{"formula": "ZnGeN₂", "sg": "P3m1", "xc": "PET-OMAD-S (machine-learned potential)", "volume per atom [Å^3/atom]": 11.5, "experiment": "ZnGeN2 (Pna21): volume = 11.40 Å³/atom (diffraction)"}
{"formula": "SnGe₄Si", "sg": "P3m1", "case": "-2.25% biaxial strain in the (11-20) plane", "xc": "MACE-MPA-0 (machine-learned potential)", "remark": "without LO-TO splitting", "ω_max(Γ) [cm-1]": 344}
{"formula": "B2 YRh", "sg": "Pm-3m", "case": "at 4 GPa", "xc": "GGA-PBEsol", "D(E) averaged from about 0.2 eV below to about 0.2 eV above EF [states/eV per atom]": 0.513, "average vF [10⁵ m/s]": 4.942}
{"formula": "Ge₃Sn", "sg": "P4̄m2", "xc": "LDA", "volume per atom [Å^3/atom]": 24.5}
{"formula": "Cu₂In₂SeS₃", "sg": "C2", "xc": "r²SCAN", "a-axis lattice constant [Å]": 12.57, "lattice parameter b [Å]": 5.592, "lattice parameter c [Å]": 5.587, "ρ_calc [g/cm^3]": 5.019, "average distance from each atom to its closest neighbor [Å]": 2.368, "lattice angle β of the conventional cell [°]": 116.3}
{"formula": "Ta₂W₂MoN₅", "sg": "P3m1", "case": "+1.6% biaxial strain in the (0001) plane", "xc": "GGA-PBE", "remark": "doubtful: the k-mesh, or the interpolation on it, may be too coarse", "D(E) averaged from about 0.2 eV below to about 0.2 eV above EF [states/eV per atom]": 0.406}
{"formula": "Ba3ZrTi2O9", "sg": "Pmm2", "case": "at 2.5 GPa", "xc": "HSEsol", "calculated lowest direct band-gap energy E_dir [eV]": 3.926}
{"formula": "GeSn₄", "sg": "R3̄m", "case": "+2.4% uniaxial strain along [010]", "xc": "GGA-PBEsol", "volume per atom [Å^3/atom]": 32.8}